Simulation summary

Experimentally, K2NaAg3(CN)6 (P-31m) has a volume of 20.51 Å³/atom (diffraction). With r²SCAN, we obtain for K2NaAg3(CN)6 in P-31m a cell volume per atom of 19.8 A^3/atom.

Calculations on BiAlO3 in Cm with optB86b-vdW yield a cell volume per atom of 11.9 A^3/atom.

Experiment gives ThGeO4 (I41/amd) a volume of 14.24 Å³/atom (diffraction). Calculations on zircon-type thorium germanate with GGA-PBE yield a cell volume per atom of 14.7 A^3/atom.

With r²SCAN, we obtain for BaZn2N2 in I41/amd a net magnetization of 0.00 μ_B/atom.

With r²SCAN, we obtain for MnPtO3 in Imm2 a largest site-resolved magnetic moment of 4.26 Bohr magnetons, a spontaneous magnetization of 0.00 T and a magnitude of the spin polarization at the Fermi level of 0.0 %.

Calculations on Lu2Mn3Ru in P6_3/mmc with r²SCAN yield a cell volume per atom of 17.6 A^3/atom.

Calculations on KLiGeF6 in R3 with HSEsol yield a computed min. direct gap of 9.00 eV, a mass density of 2.94 g/cm3 and a formation energy ΔE_cp relative to the most competing phases of 19 meV per atom.

Calculations on Pb(PF6)F in P-1 with DFT-LDA yield a cell volume per atom of 11.6 A^3/atom.

Calculations on SrRh2B2 in I4/mmm with r²SCAN yield a formation enthalpy of -0.61 eV atom⁻¹.

Calculations on Ba2ZnAs2 in Ibam with r2SCAN with spin-orbit coupling yield an E_inv (r2SCAN, negative for inverted bands) of 1.07 eV.

With r2SCAN+rVV10, we obtain for Hg3TeBr6 in P1 a cell volume per atom of 33.7 A^3/atom.

In experiments on VSe (P63/mmc), the volume is 16.59 Å³/atom (diffraction). Calculations on vanadium monoselenide (VSe) in P4/nmm with r2SCAN+rVV10 yield a cell volume per atom of 21.1 A^3/atom.

Calculations on NaLu2TaO6 in P2_1 with HSE yield a computed min. direct gap of 6.16 eV.

Calculations on vanadium oxyhydroxide (VO(OH)) in Pca2_1 with r2SCAN+rVV10 yield a net magnetization of 0.50 μ_B/atom.

With r²SCAN, we obtain for Pt2B in Pc (spin-restricted) a mass density of 16.71 g/cm3, an atomisation energy per atom of 6.11 eV atom⁻¹ and a DOS(E_F) of 0.328 per eV per atom.

Calculations on V14Se3S33 in P1 with r2SCAN+rVV10 (remark: the magnetic order is undecided) yield a net magnetization of 0.00 μ_B/atom.

With GGA-PBE, we obtain for CsCu2F6 in I41/amd a cell volume per atom of 15.6 A^3/atom.

Calculations on HfNb3Re4C2 in P4mm with r²SCAN yield a net magnetization of 0.00 μ_B/atom.

With HSE, we obtain for Ta2SeI6 in P-1 a computed band gap E_g of 1.15 eV.

Experiment gives Si (Fd-3m) a cohesive energy of 4.64 eV per atom (at 0 K). Experiment gives Si (cubic, Fd-3m) a density of 2.33 g/cm³ (298 K). Calculations on silicon (Si) in P6_122 with r²SCAN yield a mass density of 2.13 g/cm3, a formation energy ΔE_cp relative to the most competing phases of 74 meV per atom and an atomisation energy per atom of 4.59 eV atom⁻¹.

Calculations on Ac2Mg3N4 in P-3m1 with HSE yield a computed band gap E_g of 1.82 eV.

With r²SCAN, we obtain for MnCu3 in P6_3/mmc a largest site-resolved magnetic moment of 3.54 Bohr magnetons, a spontaneous magnetization of 0.00 T, a magnitude of the spin polarization at the Fermi level of 0.0 % and an E(lowest non-FM order) − E(FM) of -238 meV per magnetic atom.

Calculations on Ti3Zn2B5 in R-3m with GGA-PBE yield a net magnetization of 0.00 μ_B/atom.

With r2SCAN+rVV10, we obtain for β-silver cadmium iodide in I-42m a computed band gap E_g of 2.15 eV.